* CsDyCdTe₃ (Cmcm, No. 63): derived from HSE06, and from the study of doping limits (r²SCAN+rVV10, against HSE06's band edges) span between the two doping limits 2.01 eV
* La₃SbS₆ (P2₁, No. 4): r²SCAN+rVV10 magnetic moment 0.0 μB/atom
* CuGeSiP₃(010) slab (Cm, No. 8): r²SCAN surface energy 0.9 J/m2
* La₂Pt₃Ge(10-14) slab (R-3m, No. 166): r²SCAN surface energy 1.0 J/m2
* disilver trioxide (Ag₂O₃) (Fdd2, No. 43): an optimally tuned hybrid (PBE-based) tuned share of exact exchange at short range 10.8 %, spread of the Wannier function that it's tuned on 1.00 Å²
* cadmium metastannate (CdSnO₃) (Pnma, No. 62): r²SCAN formation energy -1.6 eV/atom
* Sb₂TeS₂ (R-3m, No. 166): optB86b-vdW density 5.36 g/cm³, energy above competing phases 91 meV/atom
* CaRh2B2 (Fddd): r²SCAN density 6.19 g/cm³, energy above competing phases -39 meV/atom, cohesive energy 5.77 eV/atom, states at Fermi level 0.16 per eV per atom
* BaPdGe₂ (Cmcm, No. 63): r²SCAN formation energy -0.6 eV/atom
* Sr₅In₂Bi₆ (Pbam, No. 55): r²SCAN+rVV10, with faces that a learned potential relaxed and DFT didn't formation energy of a 5 nm particle, from slabs that a learned potential relaxed and DFT didn't -0.700 eV per atom
* orthorhombic antiperovskite Ba₃SiO: r²SCAN volume 31 Å³/atom
* tricalcium divanadate (Ca₃V₂O₈) (P-1, No. 2), treated as non-magnetic: r²SCAN computed least direct gap 3.98 eV [expt.: Ca3V2O8 (R3c): optical gap = 3.55 eV (powder, UV-vis diffuse reflectance onset)]
* zinc polonide (ZnPo) (F-43m, No. 216): r²SCAN shear modulus 20 GPa, Young's modulus 51 GPa
* LaHfSbO6 (P312): HSE static dielectric constant 16
* ZnTiTa₂O₈ (P2, No. 3): r²SCAN density 7.57 g/cm³, energy above competing phases 13 meV/atom, cohesive energy 6.65 eV/atom
* niobium(II) sulfide (NbS) (P-6m2, No. 187): GGA-PBEsol magnetic moment 0.0 μB/atom
* Ba₁₆Hf₇WO₃₂ (P4/mmm, No. 123): GGA-PBEsol density 7.55 g/cm³, energy above competing phases 23 meV/atom
* scheelite thorium orthogermanate: r²SCAN+rVV10 shear modulus 72 GPa, Young's modulus 193 GPa
* Sr₂Ru₃O₁₀ (P-1, No. 2): r²SCAN largest atomic moment 1.45 μB, magnetisation 0.00 T
* rock-salt niobium(IV) carbide(100) slab: the study of adsorption in HSE06 (starting from r²SCAN's structures) adsorption energy of H by HSE06 0.321 eV
* Ga₂TeSe₂ (Cc, No. 9): r²SCAN+rVV10 formation energy -0.6 eV/atom
* MgXe7I8F56 (C2/m), (20-1) surface: r²SCAN+rVV10 (remark: perhaps lowered by a distortion) surface energy 0.2 J/m2
* lithium tetrathioantimonate (Li₃SbS₄) (Pmn2₁, No. 31), (010)-oriented surface: r²SCAN surface energy 0.2 J/m2
* Li3NdSe3 (R-3): r²SCAN shear modulus 25 GPa, Young's modulus 61 GPa